Calculated properties

Na₆OTe₂ (Fm3̄m) by r2SCAN -> bulk modulus 21 GPa
rock-salt InAs by r2SCAN -> bulk modulus 72 GPa; vs experimental value: bulk modulus = 40.6 GPa (rock-salt, high-pressure phase, extrapolated to zero pressure, EDXD)
MgSn₂O₃ (Pnma) by r2SCAN -> bulk modulus 53 GPa
CaPb2RuO6 (R-3) by r2SCAN -> bulk modulus 105 GPa
alpha-Ga₂O₃ (R3̄c) by r²SCAN+U -> bulk modulus 235 GPa; vs experimental value: bulk modulus = 220 GPa (powder, synchrotron X-ray diffraction in a diamond-anvil cell)
CuIn₂Se₄ (I4̄) by r²SCAN+rVV10 -> bulk modulus 39 GPa
MgCdZn₂Te₄ (I4̄) by r2SCAN -> bulk modulus 44 GPa
PrCoSb2 (P4/nmm) by r2SCAN -> bulk modulus 73 GPa
ScInTe₃ (R3m) by r²SCAN+rVV10 -> bulk modulus 30 GPa
U₂OsC₂ (I4/mmm) by r2SCAN -> bulk modulus 191 GPa
B1 SrTe by r²SCAN+rVV10 -> bulk modulus 37 GPa; vs experimental value: bulk modulus = 40 GPa
Ta₅GeSi₂ (I4/mcm) by r2SCAN -> bulk modulus 225 GPa